First-principles data

1. L12 CrNi3: r2SCAN meta-GGA magnetization M 0.55 μB per atom
2. Ga5N2PAs2 [Cm]: HISS+SOC calculated E_gap 1.32 eV
3. tantala (Ta2O5) [Pmmn, orthorhombic], uniaxially strained by -3% along [010]: GAM volume per atom 14.1 Å³/atom; vs experiment: unstrained Ta2O5 (Pmmm): volume 12.73 Å³/atom (diffraction)
4. TiPtSe4 [P-3m1]: optB88-vdW density of states N(E) averaged over approximately EF ± 0.2 eV 0.291 states/eV per atom
5. V3Sn [P4/mmm, tetragonal]: DFT (PBEsol) bulk resistivity at room temperature 39.0 uOhm cm
6. HfTiZn2 [Fm-3m, cubic]: PET-OMAD-S (machine-learned potential) min. optical phonon freq. at Γ (imag. as negative) 172.5 cm^-1
7. Ta5Pd2 [I4/mmm, tetragonal]: EAM (force field) volume per atom 17.5 Å³/atom
8. Zn2LaPtGa [I4mm]: r2SCAN meta-GGA volume per atom 19.6 Å³/atom